NdPO4 (P21/c): theory against experiment

Static dielectric constant: calculated: revPBE+D3 11.7; PBE 12.1; PBEsol 11.4; revPBE 13; r2SCAN 10.8; B3LYP 11.2; LDA 10.7; r2SCAN+D3 10.6; BLYP 12.4; PBE0 10.9; HSEsol 10.4; PBE+D3 11.5; r2SCANh 10.5; HSE06 11 | lab: 10.3 (ceramic, microwave frequency)
Density: calculated: r2SCAN 5.39 g/cm³ | lab: 5.43 g/cm³ (monazite, natural mineral, calculated from cell)
Bulk modulus: calculated: r2SCAN+D3 130 GPa; AM05 117 GPa; PBE0 122 GPa; revPBE, Reuss's bound, as under hydrostatic pressure 94.6 GPa; B3LYP 116 GPa; PBE 111 GPa; HSE06 121 GPa; vdW-DF3-opt2 124 GPa; PBEsol 124 GPa; LDA 137 GPa; revPBE 98.8 GPa; r2SCAN 126 GPa; HSEsol 131 GPa; revPBE+D3 117 GPa | lab: 127 GPa (polycrystal)
Formation energy: calculated: PBE -2.958 eV/atom; r2SCAN+D4 -3.308 eV/atom; r2SCAN+D3 -3.299 eV/atom; PBEsol -3.061 eV/atom; HSE06+D3 -3.214 eV/atom; LDA -3.344 eV/atom; LAK -3.291 eV/atom; r2SCAN -3.257 eV/atom; r2SCAN+rVV10 -3.316 eV/atom; HSEsol -3.23 eV/atom; PBE0 -3.155 eV/atom; vdW-DF3-opt2 -3.165 eV/atom; r2SCANh -3.298 eV/atom; HSE06 -3.136 eV/atom | lab: -1965 kJ/mol, or -3.394 eV/atom (formation enthalpy, monazite, powder, 298.15 K, high temperature drop solution calorimetry)
Lattice thermal conductivity at 300 K: calculated: r2SCAN 3.7 W/(m K) | lab: 4.4 W/(m K) (thermal conductivity, polycrystal, 323 K); 3.05 W/(m K) (thermal conductivity, polycrystal, 298 K, from thermal diffusivity)